We ran rVV10 on portlandite Ca(OH)2 and found that its polycrystalline shear modulus G is 23.2 GPa, its tensile modulus (isotropic) is 58.6 GPa, its Poisson's ratio (polycrystalline average) is 0.265, its elastic stiffness constant C11 is 107 GPa, its elastic stiffness constant C12 is 35.8 GPa and its elastic stiffness constant C13 is 16.1 GPa. As measured, it has a shear modulus of 21.2 GPa (single crystal, Brillouin scattering), a Young's modulus of 52.2 GPa (single crystal, Brillouin scattering), a Poisson's ratio of 0.305, a C11 of 102.8 GPa (single crystal, Brillouin scattering), a C12 of 30.2 GPa (single crystal, Brillouin scattering) and a C13 of 8.4 GPa (single crystal, Brillouin scattering).